crystal; space group; system; functional; remark; result; expt.
rhombohedral Cd4MgSe3Te2; R3m, No. 160; -; LAK; -; computed direct gap E_g,dir 1.048 eV; -
trigonal S; P3121, No. 152; -; LDA; doubtful: it relaxed to a cell whose proportions differ from the given one's by over 8%; volume per atom 21 A^3/atom; S (Fddd): volume = 25.76 Å³/atom (298 K, diffraction)
Sb6SSe4Te4; -; sheet; PBEsol+D3; doubtful; ionisation energy 5.3 eV; -
MnFe; Pm-3m; (110) surface, 5.9 Å film; PBEsol; -; "electronic DOS in a window of about ±0.2 eV centered on the Fermi energy 1.525 states/eV per atom; spin polarisation of the electronic states near the Fermi level 25.23 %"; -
anatase-type SnO2; -; Li_i⁰, supercell size: 30 atoms, chemical potential limit: O-rich; PBEsol; doubtful: it includes the strain energy of another functional's geometry; formation enthalpy -2.3 eV; -
orthorhombic GeAsSe; Pnna, No. 52; freestanding sheet, 2 ML; revPBE+D3(BJ); -; ionisation energy 5.5 eV; -
(001)-oriented scheelite-type WPbO4 surface; I41/a, No. 88; 11.9 Å thick; PBEsol; -; "mean nearest-neighbour distance 1.910 Å; z_max − z_min of the slab's atomic positions 10.66 Å; min. internuclear distance 1.751 Å"; -
(11-20)-oriented trigonal Mg3P2 surface; P-3m1, No. 164; 8.3 Å thick; HSE06@PBE; -; computed electronic band gap 1.6 eV; bulk Mg3P2 (Ia-3): band gap = 1.6 eV (approximate value)
BP; -; sheet; PBE; -; ionisation energy 5.1 eV; -
tetragonal SnTiPb2O6; I4mm, No. 107; -; HSE06; -; "computed largest gap near E_F 3.303 eV; computed E_LUMO − E_HOMO 3.303 eV"; -
hexagonal Mo2WNbS8; P-6m2, No. 187; -; PBE+D3(BJ); -; E_form -1.0 eV atom⁻¹; -
2H-SiC; -; -; PBE+D3(BJ); -; "computed largest gap near E_F 2.240 eV; computed E_LUMO − E_HOMO 2.240 eV"; band gap = 3.2 eV (2H)
rhombohedral Bi2NiPtY2; R3m, No. 160; Au_Ni, 1 of 4 replaced; r2SCAN; -; computed E_LUMO − E_HOMO 0.000 eV; -
(100)-oriented tetragonal V3B2 surface; P4/mbm, No. 127; 5.7 Å thick; LDA; doubtful: it includes the strain energy of another functional's geometry; surface energy 4.5 J m⁻²; -
(110)-oriented half-Heusler CoZrSb surface; F-43m, No. 216; 4.3 Å thick; PBE; -; EA 3.7 eV; -
orthorhombic Zr3HfO8; C222, No. 21; -; PBEsol; -; volume per atom 14 A^3/atom; -